DFT results

tetragonal Bi$_{2}$CaNa in P4/mmm by r2SCAN => calculated band-gap energy 0.00 eV
ZnC4O4N6H10Cl2 in P21/c by an optimally tuned hybrid with spin-orbit coupling => calculated band-gap energy 8.65 eV
monoclinic UPb$_{2}$TeO$_{8}$ in P2$_{1}$/c by HSE06 => calculated band-gap energy 3.43 eV
orthorhombic SnAg$_{2}$Se$_{3}$ in Cmc2$_{1}$ by r2SCAN => calculated band-gap energy 0.20 eV; vs measured: SnAg2Se3 (phase not stated): band gap 0.81 eV (293 K, photoelectric measurements)
argyrodite Cu$_{8}$SiSe$_{6}$ in Pmn2$_{1}$ by HSE06 => calculated band-gap energy 1.33 eV; vs measured: Cu8SiSe6 (phase matching PDF 00-039-1200, Pmn21): band gap 1.33 eV (film, photoluminescence)
cubic SnCa$_{3}$Se$_{4}$ in Pm$\bar{3}$m by HSE06 (remark: without spin-orbit coupling) => calculated band-gap energy 0.32 eV
monoclinic In$_{5}$KSe$_{8}$ in C2/m by HSE06 => calculated band-gap energy 1.44 eV
monoclinic KCsGeS$_{2}$ in C2/m by HSE06 => calculated band-gap energy 2.56 eV
triclinic Tl$_{2}$GeSe$_{3}$ in P$\bar{1}$ by HSE06 => calculated band-gap energy 1.76 eV; vs measured: band gap 1.7 eV (triclinic)
trigonal NaK$_{2}$Cl$_{3}$ in P$\bar{3}$m1 by HSE06 => calculated band-gap energy 6.43 eV
Bi15SbO24 in P1 by r2SCANh => calculated band-gap energy 3.22 eV
monoclinic PtZnNa$_{2}$O$_{4}$ in P2/c by HSE06 => calculated band-gap energy 3.72 eV
In2(CN2)3 in R-3c by r2SCAN => calculated band-gap energy 2.63 eV
monoclinic In$_{2}$MgTe$_{2}$Se$_{2}$ in C2 by HSE06+D3 => calculated band-gap energy 1.94 eV
orthorhombic Fe$_{4}$U$_{3}$Ge$_{4}$ in Immm by r2SCAN => calculated band-gap energy 0.00 eV
rhombohedral BiTlSe$_{2}$ in R$\bar{3}$m by r2SCAN+rVV10 => calculated band-gap energy 0.34 eV